{"formula": "dimercury difluoride (HgF)", "sg": "F-43m", "xc": "DFT (LDA)", "remark": "doubtful: it includes the strain energy of another functional's geometry", "energy relative to the I4/mmm structure [meV/atom]": 441.4}
{"formula": "V₂SrBaO₆", "sg": "P4/mmm", "xc": "PET-OMat-S (machine-learned potential)", "shear modulus (Hill average) [GPa]": 69.58, "Young's modulus (Hill average) [GPa]": 182.0, "elastic constant C11 [GPa]": 212.7, "elastic constant C12 [GPa]": 134.6, "elastic constant C13 [GPa]": 128.9, "elastic constant C33 [GPa]": 212.8}
{"formula": "Li2HfF6", "sg": "P-31m", "xc": "WC", "remark": "doubtful", "hole mass (harmonic mean over directions) [m_e]": 2.119}
{"formula": "Ge₂SiC", "sg": "Cm", "case": "uniaxial strain ε = +3% along [001]", "xc": "DFT-r2SCAN", "volume [Å³ per atom]": 16.3}
{"formula": "InSbSeTe2", "case": "sheet, +3% biaxial strain in its plane", "xc": "PET-MAD-S 1.6+D3(BJ) (machine-learned potential)", "lowest optical phonon at the zone centre (negative if imaginary) [cm⁻¹]": -25.95}
{"formula": "NbWS2Te2", "case": "sheet, +0.5% biaxial strain in its plane", "xc": "PET-MAD-S 1.6 (machine-learned potential)", "energy relative to the unstrained cell [meV/atom]": 0.593, "mean in-plane stress, positive in tension [N/m]": 0.555}
{"formula": "TiWS₂Te₂", "sg": "P-6m2", "xc": "DFT (LDA)", "formation energy [eV per atom]": -0.70}
{"formula": "PbCu₂NP", "sg": "P4/mmm", "case": "at 4 GPa", "xc": "DFT-PBE", "volume [Å³ per atom]": 15.6}
{"formula": "NbTaLi₂O₆", "sg": "C2", "xc": "DFT-r2SCAN", "remark": "doubtful", "hole mass (harmonic mean over directions) [m_e]": 1.465}
{"formula": "Ni4AuCuSn2", "sg": "R-3m", "xc": "revPBE", "density of states within about 0.2 eV of the Fermi level [states/eV per atom]": 0.593}
{"formula": "AgLiTa2O6", "sg": "Cmmm", "case": "at 12 GPa", "xc": "SCAN", "calculated smallest direct gap [eV]": 1.632}
{"formula": "BiSnSbTe₄", "case": "freestanding sheet, uniaxial ΔL/L_0 = +3% along the in-plane direction orthogonal to a shortest lattice vector", "xc": "LAK", "remark": "doubtful", "ionization energy [eV]": 5.04}
{"formula": "NbTiNO₃", "sg": "P2₁", "xc": "SCAN", "calculated band gap [eV]": 2.39}
{"formula": "cadmium monosulfide (CdS)", "sg": "P6₃mc", "xc": "DFT-PBEsol", "volume [Å³ per atom]": 24.8, "lab value": "CdS (F-43m): volume 24.81 Å³/atom (diffraction)"}
{"formula": "PrRu3C2", "sg": "P6/mmm", "xc": "LAK", "calculated band gap [eV]": 0.00}
{"formula": "ordered Ge₀.₅Si₂.₅N₄", "sg": "Pm", "case": "(001) biaxial strain, ε = +1.5%", "xc": "DFT-PBEsol", "electron effective mass [electron masses]": 0.48}